Simulation summary

We ran r2SCAN+rVV10 on the (211) surface of CsCl-type RuSi in Pm-3m and found that its surface energy γ is 2.36 J/m2.
We ran r²SCAN on a (0001) slab of HfNb7B8S8 in P3m1 and found that its surface energy γ is 0.04 J/m2.
When EuTl2Sb2 in P-3m1 is calculated with r²SCAN, the volume is 33.5 Å³ per atom.
We ran r²SCAN on LaIr4B4 in P42/n and found that its volume is 13.1 Å³ per atom. Measurements on LaIr4B4 (P42/n) find a volume of 12.99 Å³/atom (diffraction).
When LiGe2N3 in Cmc21 is calculated with HSE, the calculated band-gap energy is 4.38 eV. Experiment gives it a band gap of 4.16 eV.
When MgGeI4 in C2/m is calculated with HSE06+D3, the net spin moment is 0.00 μB/atom.
We ran the study of adsorption in HSE06 (starting from r2SCAN's structures) on the (010) surface of Pr4O4Se3 in Amm2 and found that its HSE06 ΔE_ads(H) is -1.86 eV.
We ran GGA-PBEsol on LaCuBiAs in P4/nmm and found that its formation energy from the elements is -0.75 eV per atom.